DFT results

crystal; symmetry; experiment; functional; volume [Å³/atom]
rhombohedral SiI3; R-3; volume 40.90 Å³/atom (173 K, diffraction); r2SCAN+rVV10; 40.9